iodargyrite (AgI) by B3LYP => average volume per atom 38.8 Å3/atom [lab value: volume = 34.03 Å³/atom (diffraction)]
α-Zn3P2 (space group P42/nmc) by r²SCAN => average volume per atom 18.3 Å3/atom [lab value: volume = 18.59 Å³/atom (diffraction)]
NaCl-type BaS by PET-OMATPES (a learned potential that was trained on r2SCAN), at its own relaxed structure and not DFT's => average volume per atom 33.1 Å3/atom [lab value: volume = 32.58 Å³/atom (diffraction)]
CaTa4O11 (space group P6322) by vdW-DF3-opt2 => average volume per atom 12.9 Å3/atom [lab value: volume = 12.84 Å³/atom (diffraction)]